compound; space group; theory; remark; formation energy [eV/atom]; measured
GeTaCSn; P3m1; SevenNet-l3i5 (machine-learned potential); -; 0.6; -
YTaO4; P-4m2; DFT (PBEsol); -; -3.1; YTaO4 (M' monoclinic, P2/c): formation enthalpy -2067 kJ/mol (powder, 298 K, oxide melt solution calorimetry with literature oxide enthalpies)
tetragonal Ga₂InPAs₂; I4̄m2; DFT (PBE); doubtful: it includes the strain energy of another functional's geometry; -0.3; -
orthorhombic MoTi₃CN₃; Amm2; MACE-MPA-0 (machine-learned potential); -; -1.2; -
tetragonal Ti₂LaKO₆; P4/mmm; MACE-MPA-0 (machine-learned potential); -; -3.2; -
monoclinic ZrGeSiO₆; P2; DFT (PBEsol); doubtful: it includes the strain energy of another functional's geometry; -2.5; -
orthorhombic NbTa₂Si₆; C222; rSCAN; doubtful: it includes the strain energy of another functional's geometry; -0.5; -
trigonal ordered NbWSe₂.₅Te₁.₅; P3m1; DFT-LDA; doubtful: it includes the strain energy of another functional's geometry; -0.5; -
monoclinic CoFe₃B₄; Pm; PET-OMat-S (machine-learned potential); -; -0.4; -
In2GaAlO6; Cm; r2SCAN meta-GGA; -; -2.2; -
cubic SnNiAg₂; F4̄3m; rSCAN; doubtful: it includes the strain energy of another functional's geometry; 0.1; -
tetragonal AlScYN₃; I4mm; MACE-MPA-0 (machine-learned potential); -; -1.4; -